{"formula": "HfS2", "case": "sheet, in-plane uniaxial ε = +3%, ⊥ shortest lattice translation", "xc": "DFT-PBEsol", "remark": "without LO-TO splitting", "highest-frequency Γ mode without LO–TO splitting [1/cm]": 318}
{"formula": "trigonal Zn2GeO3", "sg": "P3m1", "xc": "DFT (LDA)", "hole effective mass mh* harmonically averaged over directions [m_e]": 1.557}
{"formula": "orthorhombic KNO2", "sg": "Imm2", "xc": "MACE-MPA-0+D3(BJ) (machine-learned potential)", "remark": "without LO-TO splitting", "highest-frequency Γ mode without LO–TO splitting [1/cm]": 1301}
{"formula": "hexagonal BiBr3", "sg": "P6_322", "case": "under biaxial strain of -3% in the (0001) plane", "xc": "DFT (LDA)", "volume [Å³ per atom]": 31.0, "experiment": "unstrained BiBr3 (C2/m): volume 36.37 Å³/atom (diffraction)"}
{"formula": "Hf3SnO8", "sg": "C2/m", "xc": "HSE06@PBE", "calculated band gap [eV]": 4.57}
{"formula": "NiCu3", "sg": "Pm-3m", "case": "on the lattice of PtCu3", "xc": "DFT-PBEsol", "remark": "without LO-TO splitting", "highest-frequency Γ mode without LO–TO splitting [1/cm]": 210}
{"formula": "monoclinic TiSi2O6", "sg": "C2", "case": "under biaxial strain of +2% in the (100) plane", "xc": "DFT-r2SCAN", "volume [Å³ per atom]": 14.8}
{"formula": "cristobalite-type BPO4", "case": "under biaxial strain of -2% in the (001) plane", "xc": "HSE06@PBE", "calculated band gap [eV]": 9.33}